[GGA-PBE] ferroelectric lithium tantalate (space group R3c): volume per atom = 10.8 Å3/atom [experimental value: volume = 10.57 Å³/atom (293 K, diffraction)]
[vdW-DF-cx] graphite (C) (space group P63/mmc): volume per atom = 8.7 Å3/atom [experimental value: volume = 8.82 Å³/atom (diffraction)]
[PBE0] hexagonal lead chlorophosphate (Pb5(PO4)3Cl) (space group P63/m): volume per atom = 15.4 Å3/atom [experimental value: volume = 15.14 Å³/atom (diffraction)]
[SCAN] sinoite (disilicon dinitride oxide): volume per atom = 11.8 Å3/atom [experimental value: volume = 11.70 Å³/atom (diffraction)]
[r²SCAN] cubic cerium dialuminide (CeAl2) (space group Fd-3m): volume per atom = 21.0 Å3/atom [experimental value: volume = 21.74 Å³/atom (diffraction)]
[r²SCAN] zircon-type yttrium arsenate (space group I41/amd): volume per atom = 13.1 Å3/atom [experimental value: volume = 12.40 Å³/atom (diffraction)]
[r²SCAN0] orthoferrite TmFeO3: volume per atom = 10.8 Å3/atom [experimental value: volume = 11.10 Å³/atom (diffraction)]
[HSE06+D3] monoclinic Tl2SnS3 (thallium tin sulfide) (space group C2/m): volume per atom = 26.2 Å3/atom [experimental value: volume = 27.15 Å³/atom (diffraction)]
[SCAN] chalcopyrite copper gallium telluride: volume per atom = 26.9 Å3/atom
[HSE] orthorhombic Cs2CdGe3S8 (space group P212121): volume per atom = 31.6 Å3/atom [experimental value: volume = 28.32 Å³/atom (293 K, diffraction)]
[HSE] tetragonal potassium borohydride: volume per atom = 12.3 Å3/atom [experimental value: volume = 12.01 Å³/atom (diffraction)]
[revPBE+D3] AlB2-type tantalum diboride: volume per atom = 8.9 Å3/atom [experimental value: volume = 8.81 Å³/atom (diffraction)]
[vdW-DF-cx] β-manganese sulfide (space group F-43m): volume per atom = 19.8 Å3/atom [experimental value: volume = 21.95 Å³/atom (diffraction)]
[HSEsol] YNiGe3 (space group Cmmm): volume per atom = 17.3 Å3/atom
[vdW-DF3-opt2] orthorhombic SrPbO3 (space group Pnma): volume per atom = 15.0 Å3/atom [experimental value: volume = 14.54 Å³/atom (diffraction)]
[r²SCANh] orthorhombic Ba2HgS5 (barium mercury sulfide) (space group Pnma): volume per atom = 28.1 Å3/atom [experimental value: volume = 27.67 Å³/atom (293 K, diffraction)]
[HSEsol] perovskite terbium scandate: volume per atom = 12.0 Å3/atom [experimental value: volume = 12.39 Å³/atom (diffraction)]
[rev-vdW-DF2] monoclinic HfB2O5 (space group P21/c): volume per atom = 8.6 Å3/atom
[r²SCAN] CaTi2O4-type magnesium chromite: volume per atom = 9.3 Å3/atom [experimental value: MgCr2O4 (Fd-3m): volume = 10.32 Å³/atom (293 K, diffraction)]
[HSE06+D3] tetragonal bismuth copper oxyselenide (BiCuOSe) (space group P4/nmm): volume per atom = 16.4 Å3/atom
[BLYP] PdGa (space group P213): volume per atom = 16.6 Å3/atom [experimental value: volume = 14.68 Å³/atom (295 K, diffraction)]
[PBE0] orthorhombic Mg2GeSe4 (space group Pnma): volume per atom = 24.0 Å3/atom
[GGA-PBEsol] rocksalt lead sulfide: volume per atom = 25.6 Å3/atom [experimental value: volume = 25.91 Å³/atom (150 K, diffraction)]
[PBE+D3] half-Heusler MnPtSn: volume per atom = 19.4 Å3/atom [experimental value: volume = 20.47 Å³/atom (diffraction)]